Calculated properties

| Compound | Space group | Case | Method | Remark | Result | measured |
|---|---|---|---|---|---|---|
| Pt7Ni | Fm-3m | +2% biaxial strain in the (001) plane, other dimensions held | WC | doubtful | net moment 0.28 μB/atom | - |
| LiH | R3m, rhombohedral | -1.5% equibiaxial strain in (0001) | BEEF-vdW | - | volume 7.9 Å³/atom | unstrained LiH (Fm-3m): volume 8.45 Å³/atom (diffraction) |
| Ni2AuSi | P4/mmm | on the lattice of Ni2AuGa | OFR2 | doubtful | density of states within about 0.2 eV of the Fermi level 0.782 states/eV per atom; largest spin moment on one atom 0.000 μB | - |
| Cd2SnO4 | Pbam | - | SCAN+rVV10 | doubtful: it includes the strain energy of another functional's geometry | energy of formation -1.60 eV/atom | - |
| RbNaTeBr4Cl2 | C2, monoclinic | - | PBEsol | - | mean electronic relative permittivity 3.252; long-wavelength refractive index (mean over directions) 1.804 | - |
| MgPbSn2Te4 | P2/m, monoclinic | +4.5% biaxial strain parallel to (001), zero out-of-plane strain | r²SCAN | - | mean distance to the nearest neighbour 3.209 Å; shortest distance from Pb to its first shell of neighbours 3.285 Å; longest distance from Pb to its first shell of neighbours 3.294 Å | - |
| In2AlN2As | P3m1 | - | PBEsol | - | volume 17.3 Å³/atom | - |
| SrCaO2 | P4/nmm, tetragonal | m/n superlattice, m = 2, n = 2 | revTPSS | doubtful | mean electron mass 0.52 m_e | - |
| NaDyS2 | R-3m, rhombohedral | - | LDA+U | - | net moment 1.25 μB/atom | - |
| CaLaCoCu | Amm2, orthorhombic | - | HSE06 | - | calculated band gap 0.00 eV | - |
| Zr4CoNi | I422, tetragonal | - | r²SCAN | - | volume 18.2 Å³/atom | - |
| NaAgCdGeSe4 | I-4, tetragonal | -0.5% [100] uniaxial strain | HSE06 | - | lowest optical phonon at the zone centre (negative if imaginary) 33.28 cm⁻¹ | - |
| GaBNAs | P-6m2, hexagonal | - | HSE06+D3(BJ) | - | calculated smallest direct gap 0.621 eV | - |
| RbCaSbBr6 | P312, trigonal | - | r²SCAN | - | calculated band gap 3.37 eV | - |
| HgPbS | P3m1, trigonal | - | MS0 | - | hole mass (harmonic mean over directions) 0.654 m_e | - |
| PdAu2Sn4 | R-3m, rhombohedral | uniaxially strained by +3% along [0001], zero transverse strain | PET-MAD-S 1.6 (machine-learned potential) | - | energy relative to the unstrained cell 8.316 meV/atom; uniaxial stress, positive in tension 3.635 GPa | - |
| EuFCl | P4/nmm, tetragonal | - | r²SCAN | - | net moment 2.33 μB/atom | - |
| Cs2TlInI4 | P2/m, monoclinic | - | PBEsol | - | bulk modulus 14 GPa | - |
| BeZn3S2Se2 | Cmm2, orthorhombic | +1% biaxial strain parallel to (001), zero out-of-plane strain | GLLB-SC | - | calculated smallest direct gap 3.474 eV | - |
| CsNdS2 | P63/mmc, hexagonal | +1.5% equibiaxial strain in (0001) | r²SCAN | - | largest spin moment on one atom 3.019 μB; energy relative to the unstrained cell 3.594 meV/atom; mean in-plane stress, positive in tension 1.210 GPa | - |
| Rb3TlCl4 | I4/mmm, tetragonal | +3% equibiaxial strain in (100) | r²SCAN | without LO-TO splitting | top optical phonon 139 cm-1 | - |
| HfTi2N2 | Immm, orthorhombic | - | PBEsol | - | energy of formation -1.68 eV/atom | - |
| HfGe | Fm-3m, cubic | - | HSE06 | doubtful: it includes the strain energy of another functional's geometry | energy of formation -0.68 eV/atom | - |
| BaSiSe3 | C2/m | - | PBEsol | - | volume 27.7 Å³/atom | - |